- monoclinic InSe, 2D form, 2 layers: PBE+D3(BJ) theoretical band gap 1.50 eV [lab value: InSe (R3m): optical gap 2.84 eV (nanostructure, 1 layer, 300 K, Photoluminescence)]
- silver subfluoride (Ag2F) in P-3m1, (11-20) surface, 5.9 Å film: DFT (PBEsol) work function 4.75 eV
- PtNiAl2 in Pmmm: DFT (r2SCAN) density of states within about 0.2 eV of the Fermi level 0.359 states/eV per atom, mean Fermi velocity 7.787 10⁵ m/s
- BaMg14Ga in Amm2, point defect Li_Mg (site 1 of 7), 1 in 28: DFT (LDA) substitution energy -0.16 eV
- GaAl3N4 in R-3m, point defect V_N⁰ (next to 6 Al), 32-atom cell: DFT (PBE) mean outward shift of the defect site's first shell of neighbours 0.012 Å, largest shift of a host atom 0.031 Å
- HfPtSe3Te in Pm: optB88-vdW bulk modulus 35 GPa
- GeBiSbTe4 in R3m: rev-vdW-DF2 formation energy -0.14 eV per atom
- RuCoAl2 in P4/mmm: DFT (PBEsol) formation energy -0.60 eV per atom
- SnGeHf2O6, 2D form: DFT (r2SCAN) (remark: doubtful) ionization potential 6.24 eV
- delta-WN in P-6m2: DFT (PBE) density of states within about 0.2 eV of the Fermi level 0.520 states/eV per atom, mean Fermi velocity 6.974 10⁵ m/s
- Li2MgTl in Fm-3m, point defect Zn_Tl, 25% Zn: DFT (LDA) (remark: doubtful) density of states within about 0.4 eV of the Fermi level 0.342 states/eV per atom
- ZrMoIr2Si2 in Pmn21, (100) surface, 3.8 Å film: DFT (r2SCAN) work function 4.48 eV